Calculated properties

compound, space group, system, functional, remark, calculated band gap E_g [eV], measured
simple cubic Bi, Pm-3m, -, rSCAN, -, 0.0, "Bi (phase not stated): band gap 0.8 eV (monolayer, planar honeycomb bonded to SiC(0001), topologically nontrivial gap)"
CuAu-I GaAlAs2, -, -2.4% uniaxial strain along [001], HSE06@PBE, -, 1.7, -
KMgCl3, Pm-3m, -, vdW-DF-cx, -, 4.3, -
GaAlN2, R3m, -1.6% biaxial strain in the (0001) plane, PBE0@PBE, -, 4.8, -
fluorite-type SrCl2, Fm-3m, at 0.5 GPa, optB88-vdW, -, 5.1, SrCl2 (Fm-3m) at ambient pressure: band gap 7.5 eV
BAlN2, P3m1, -, PBEsol, -, 4.1, -
AlBP2, P3m1, -3% uniaxial strain along [1-100], PBE, doubtful: so small a gap may close between the k-points, 0.1, -
sphalerite ZnSe, -, -2% biaxial strain in the (111) plane, GW (G₀W₀@PBE), -, 2.4, unstrained ZnSe (F-43m): band gap 2.6 eV (300 K)
zinc-blende BP, -, -3% biaxial strain in the (001) plane, PBE, -, 0.8, unstrained BP (F-43m): band gap 2.1 eV
InGaBAs3, Imm2, -, HSE06, -, 0.8, -
face-centered cubic Au, -, -, PBEsol, -, 0.0, "band gap 0 eV (a metal, no gap)"
L12 YPt3, Pm-3m, +1% biaxial strain in the (001) plane, PBEsol, -, 0.0, -
rock-salt MgS, Fm-3m, -, GW (G₀W₀@PBE), -, 4.3, -
MgCdS2, P3m1, +3% uniaxial strain along [0001], GW (G₀W₀@PBE), -, 3.1, -
CuInTe2, I-42d, -, HSE06, -, 0.7, band gap 1.01 eV (chalcopyrite)
VTa3N4, P-6m2, -, PBEsol, -, 0.0, -
tetragonal CaSi2, -, -, PBEsol, -, 0.0, "band gap 0 eV (α-ThSi2 type, a metal, no gap)"
cubic CdTe, -, -, PW91, -, 0.7, "band gap 1.44 eV (cubic, direct)"
BSb, F-43m, -, LDA, -, 0.7, -
fluorite CdF2, Fm-3m, -, HSE06@PBE, -, 5.1, band gap 8.0 eV (approximate)
rock-salt NaCl, Fm-3m, "+1.5% biaxial strain in the (001) plane, other dimensions held", HSE06, -, 6.5, unstrained NaCl (Fm-3m): band gap 8.97 eV
NbSiAs, P4/nmm, at 6 GPa, PBE, -, 0.0, "NbSiAs (PbFCl type, P4/nmm) at ambient pressure: band gap 0 eV (a metal, no gap)"
orthorhombic FeSe2, -, +1% uniaxial strain along [001], GW (G₀W₀@PBE), -, 0.7, unstrained FeSe2 (Pnnm): band gap 0.9 eV
niccolite (NiAs), -, at 10 GPa, WC, -, 0.0, "NiAs (niccolite, P63/mmc) at ambient pressure: band gap 0 eV (metallic, no gap)"
KYS2, R-3m, -, LDA, -, 2.0, "KYS2 (R-3m): band gap 4.01 eV (doped, band edge in photoluminescence excitation)"
rock-salt SrSe, Fm-3m, -, HSE06@PBE, -, 3.1, "band gap 3.81 eV (NaCl type, single crystal, 2 K, indirect, X conduction band to Γ valence band)"
In2AlAs3, P-3m1, -, WC+SOC, -, 0.0, -
MgSb2, I4/mcm, -, PBE, -, 0.0, -
O3-NaCoO2, -, +1% biaxial strain in the (0001) plane, LDA (VWN), -, 0.7, -
WMoGeSi, P3m1, -, PBE+SOC, -, 0.0, -
BeZnS2, P-4m2, -, GW (G₀W₀@PBEsol), -, 4.2, -
B3 BeS, -, +1.5% uniaxial strain along [111], r²SCAN0, -, 5.0, unstrained BeS (F-43m): band gap 5.5 eV